compound; symmetry; case; functional; remark; result; lab value
α-PbO; -; -1.5% biaxial strain in the (001) plane, other dimensions held; PET-OMat-S+D3(BJ) (machine-learned potential); -; "E_strain 3.805 meV/atom; half-trace of the in-plane stress tensor (compression negative) -2.113 GPa"; -
CoAu2Cu; C2/m; -; RPBE; -; magnetic moment per atom 0.5 Bohr magnetons per atom; -
ordered Sc0.5In0.25Al0.25N; R-3m; +2% uniaxial strain along [0001], other dimensions held; DFT-PBEsol; -; "mean nearest-neighbour distance 2.203 Å; min. Sc–1NN distance 2.221 Å; d_max from Sc to its first coordination shell 2.245 Å"; -
Ni; Fm-3m; spins ferromagnetic; DFT-r2SCAN; -; magnetic moment per atom 0.7 Bohr magnetons per atom; Ni (Fm-3m): saturation moment per atom 0.606 μB (at absolute zero)
In3P2Sb; P3m1; -; DFT (LDA); without LO-TO splitting; top zone-centre optical mode 320 cm-1; In3P2Sb (alloy, F-43m): highest zone-centre phonon 295 cm⁻¹ (film, room-temperature Raman scattering)
BaAl2HfO6; P4/mmm; -; DFT (LDA); -; electron effective mass 0.54 mₑ; -
Li2NbBiO6; R-3; -1% biaxial strain in the (11-20) plane; DFT-PBEsol; -; wavenumber of the lowest-lying optical phonon at the Brillouin zone centre (negative if imaginary) 113.3 cm-1; -
ordered TiSi0.5Ge0.5; Pmmm; -1% uniaxial strain along [001]; DFT (LDA); -; atomic volume 14 A^3/atom; -
BaGa2As2; P2_1/c; -; DFT-PBEsol; -; calculated Eg (direct) 1.260 eV; -
ordered WS1.5Te0.5; Imm2; -; PBE+D3(BJ); -; d_max from Te to its first coordination shell 2.718 Å; -
In4BP3As2; R3m; -; GFN1-xTB (tight binding); -; atomic volume 24 A^3/atom; -
ordered Zr0.5Ti0.5Si; Pmmm; at 6 GPa; DFT-r2SCAN; doubtful: the k-mesh, or the interpolation on it, may be too coarse; "electronic DOS in a window of about ±0.2 eV centered on the Fermi energy 0.436 states/eV per atom; mean Fermi velocity ⟨vF⟩ 5.542 10⁵ m/s"; -
Ba2CrMnO6; P-3m1; -1% biaxial strain in the (0001) plane; PET-OMat-S (machine-learned potential); -; atomic volume 14 A^3/atom; -
BiSb5Te9; -; free-standing 2D crystal, -2% uniaxial strain in its plane, at right angles to a shortest lattice vector; HSE06@PBE; -; calculated energy band gap 1.1 eV; -
Ge2BiSb3Te8; C222; -; PBE+rVV10L; doubtful: it includes the strain energy of another functional's geometry; ΔEf 0.0 eV/atom; -
GeSi3O8; P-4m2; at 6 GPa; DFT-PBE; -; calculated energy band gap 5.0 eV; -
W2MoS5Se; Cm; +1% uniaxial strain along [010]; PBE+D3(BJ); doubtful; electron effective mass 0.59 mₑ; -
YTlBr4; Cmmm; -; WC; -; direction-averaged hole mass mh (harmonic mean) 0.586 mₑ; -
NaNiO2; P2_1/c; -; DFT-PBEsol; -; largest atomic spin magnetic moment 0.705 μ_B; NaNiO2 (monoclinic Jahn-Teller distorted layered structure, C2/m): ordered moment 1 μB (powder, for Ni, neutron diffraction)
TiPtCuAl3; Amm2; at 1.5 GPa; DFT-r2SCAN; -; atomic volume 14 A^3/atom; -
LaAl2ScO6; P3m1; -; LAK; -; electron effective mass 0.48 mₑ; -
Si2C3; I-4m2; -1.2% uniaxial strain along [001]; GFN1-xTB (tight binding); doubtful; direction-averaged hole mass mh (harmonic mean) 0.943 mₑ; -
LaYAl2O6; I-42m; -; MACE-MPA-0 (machine-learned potential); -; atomic volume 11 A^3/atom; -
FeSb; P63/mmc; -; DFT-PBEsol; -; "cell length a 3.950 Å; cell length c 4.947 Å; D_calc 8.825 g cm⁻³; mean nearest-neighbour distance 2.534 Å"; a = 4.068, c = 5.14 Å (NiAs type), density 8.05 g/cm³ (hexagonal, X-ray diffraction)
In2AlAs3; P3m1; on the lattice of In2AlSb3; DFT-HSE06; doubtful: the run may have ended in a false, metastable or unconverged electronic or spin state; calculated Eg (direct) 0.170 eV; -
HfNbN2; R-3m; -; DFT-PBE; -; "electronic DOS in a window of about ±0.2 eV centered on the Fermi energy 0.343 states/eV per atom; mean Fermi velocity ⟨vF⟩ 8.223 10⁵ m/s"; -
Al4N3F3; C2; -; DFT-PBEsol; -; electron effective mass 0.34 mₑ; -
PtNi3Al4; Pm; -; DFT-PBE; doubtful: it includes the strain energy of another functional's geometry; ΔEf -0.7 eV/atom; -
hcp Hf; P6_3/mmc; +1.5% biaxial strain in the (10-10) plane; DFT-PBEsol; -; calculated energy band gap 0.0 eV; unstrained Hf (hcp, P63/mmc): band gap 0 eV (a metal, no gap)
NbGe; Fm-3m; -; DFT-r2SCAN; -; atomic volume 18 A^3/atom; -
Au2BiScO4; P-3m1; on the lattice of Au2BiGaO4; vdW-DF-cx; -; calculated Eg (direct) 1.458 eV; -
TiTaC2; P4/mmm; -; DFT-PBEsol; -; "electronic DOS in a window of about ±0.2 eV centered on the Fermi energy 0.296 states/eV per atom; mean Fermi velocity ⟨vF⟩ 6.951 10⁵ m/s"; -